DFT results

VS2 (vanadium(IV) sulfide) (P-3m1) / DFT (LDA) / D(EF) 0.678 states/eV per atom / average vF 3.581 10⁵ m/s
NbAs (niobium monoarsenide) (I41md) / DFT-PBEsol / frequency of the lowest Γ-point optical mode (negative values denote imaginary frequencies) 144.1 1/cm
CdPbSeTe (Pmm2) / DFT-PBE / formation energy from the elements -0.39 eV/atom
CdGd6Si2Te14 (P3) / PBE+U / magnetic moment 0.00 μB/atom
AgAlCu (P3m1) / EAM (force field) / frequency of the lowest Γ-point optical mode (negative values denote imaginary frequencies) 77.64 1/cm
SrS2 (strontium disulfide) (I4/mcm) / WC / calculated band gap 1.06 eV [measured: SrS2 (C2/c): band gap 2.47 eV (nanostructure, diffuse reflectance)]
alpha-trisilicon tetranitride, biaxially strained by +2% in the (0001) plane / DFT-r2SCAN / calculated band gap 4.89 eV [measured: unstrained Si3N4 (P31c): optical gap 5.6 eV (powder, diffuse reflectance edge)]
Au6Cs4S5 (P31m) / DFT-PBEsol / hole effective mass mh* harmonically averaged over directions 2.901 m_0
hexagonal close-packed iridium / DFT-PBEsol (remark: without LO-TO splitting) / ω_max(Γ) 206 1/cm
CoF2 (P42/mnm), -4.5% biaxial strain in the (001) plane / HSEsol (remark: doubtful: the step to a band edge, which was taken from another method's bands, may not hold here) / calculated lowest direct band-gap energy E_dir 4.712 eV
CuAu-ordered copper indium disulfide, uniaxially strained by +2% along [100], zero transverse strain / PET-OMAD-S (machine-learned potential) / frequency of the lowest Γ-point optical mode (negative values denote imaginary frequencies) 64.47 1/cm
Ca2Ge3H2Zn (Pm), biaxially strained by +1.6% in the (100) plane / PET-OMat-S (machine-learned potential) / V/N 18.1 Å³/atom
BaTiO3 (barium metatitanate) (Pm), biaxially strained by +1.5% in the (001) plane / DFT-PBEsol (remark: doubtful) / a-axis length 4.028 Å / unit-cell edge length c 3.997 Å / nearest-neighbor distance averaged over all atoms 2.106 Å / shortest O–X distance (X in the first shell) 1.851 Å / maximum distance from O to its first-shell neighbors 2.021 Å
BiLi2NbO6 (R-3), -0.75% [0001] uniaxial strain / PET-OMAD-S+D3(BJ) (machine-learned potential) / V/N 10.9 Å³/atom
ZnO (zinc monoxide) / PBE+D3 / calculated lowest direct band-gap energy E_dir 0.842 eV [measured: band gap 3.3 eV (hexagonal)]
monoclinic aluminum orthoniobate / DFT-PBEsol / a-axis length 12.16 Å / unit-cell edge length b 3.769 Å / unit-cell edge length c 6.474 Å / crystal density 4.322 g/cm3 / nearest-neighbor distance averaged over all atoms 1.863 Å / lattice parameter β (conventional cell) 107.8 ° [measured: a = 12.156, b = 3.735, c = 6.489 Å (X-ray powder diffraction, on the paper's own axes)]
CrF7K2Rb (P4/mbm) / PBE+U / formation energy from the elements -2.97 eV/atom
anti-Ruddlesden-Popper Ca4Sb2O (I4/mmm) / DFT-PBE / V/N 25.9 Å³/atom [measured: volume 25.53 Å³/atom (diffraction)]
GaLa2O6Ti (P4/mmm) / DFT-HSE06 / calculated band gap 0.00 eV
Hf2N5Ti2Zr (Imm2), biaxially strained by +2% in the (001) plane / PET-OMAD-S (machine-learned potential) / E(ε) − E(0) 11.97 meV atom⁻¹ / mean in-plane stress σ∥ (positive = tensile) 8.729 GPa
MnSbO3 (R3m) / revTPSS / magnetic moment 0.80 μB/atom
O8Si3Sn (Pmmm) / DFT-PBEsol / V/N 9.0 Å³/atom
Al3As2Sb (P3m1), at the lattice parameters of Ga3As2Sb / DFT-PBEsol / ΘD (elastic) 338.9 K
Ni2PtRu (R-3m) / DFT-PBEsol / N(E) within ~0.2 eV of EF 1.332 states/eV per atom / average vF 3.203 10⁵ m/s